Simulation summary

Sn3SeS5 in P3m1, +1.5% biaxial strain in the (0001) plane, other dimensions held by mTASK => theoretical energy gap 1.8 eV
Al3GaP3Sb in P3m1 by PBE0 => theoretical energy gap 1.2 eV
Zn2AuRu in P4/mmm by DFT-PBEsol => theoretical energy gap 0.0 eV
MoNbTi2N2 in P4mm by HSEsol => theoretical energy gap 0.0 eV
Mg2HfZrN4 in P2/m by MS1 => theoretical energy gap 1.4 eV
GaAl2Zn6V3 in C2/m, under an applied pressure of 4 GPa by hybrid DFT (HSE06) => theoretical energy gap 0.0 eV
BP in P-6m2 by HISS => theoretical energy gap 1.3 eV; vs expt.: BP (F-43m): band gap 2.0 eV (300 K)
Cd3Hg2S5 in R3m, using the Hg2Zn3S5 cell parameters by hybrid DFT (HSE06) => theoretical energy gap 1.5 eV
ZnHg2Mg3S6 in P3m1, using the Cd3Hg2ZnS6 cell parameters by hybrid DFT (HSE06) => theoretical energy gap 1.5 eV
CuIr2Ta in I4/mmm, -0.8% (001) biaxial strain by hybrid DFT (HSE06) => theoretical energy gap 0.0 eV
MgCaTe2 in R-3m, -2.4% (0001) biaxial strain by DFT-PBEsol => theoretical energy gap 1.4 eV
marcasite iron disulfide, under an applied pressure of 4 GPa by B1WC => theoretical energy gap 2.2 eV
ScAsS3Se in P1, using the GaAsS3Se cell parameters by DD-RSH-CAM => theoretical energy gap 2.5 eV
Hf2TeSe in Imma by HSE06+D3(BJ) (remark: doubtful: it relaxed to a cell whose proportions differ from the given one's by over 8%) => theoretical energy gap 0.0 eV
InO in I4/mmm, +2% biaxial strain in the (001) plane, other dimensions held by hybrid DFT (HSE06) => theoretical energy gap 1.2 eV
GaTlLi2Te4 in I-4 by evGW0@r²SCAN => theoretical energy gap 2.0 eV
HfCrAg in P4/nmm, on the lattice of HfNbAg by DFT (r2SCAN) => theoretical energy gap 0.0 eV
Pb2TlKCl6 in R3, +2% (10-10) biaxial strain by DD-RSH-CAM => theoretical energy gap 4.9 eV
CdSn5S6 in C2/m by SCAN+rVV10 => theoretical energy gap 0.4 eV
Zr3CN in R-3 by DFT-PBEsol => theoretical energy gap 0.0 eV
C2Cl4S2 in P21/c by ωB97X => theoretical energy gap 9.4 eV
half-Heusler RhZrSb, using the NbRhSb cell parameters by r²SCAN+SOC => theoretical energy gap 1.3 eV
hexagonal Co2Ge in P63/mmc by PBEsol+DMFT => theoretical energy gap 0.0 eV; vs expt.: band gap 0 eV (hexagonal, metallic, no gap)
Cu2ThSb2 in P-3m1, on the lattice of Na2ThSb2 by MS1 => theoretical energy gap 0.4 eV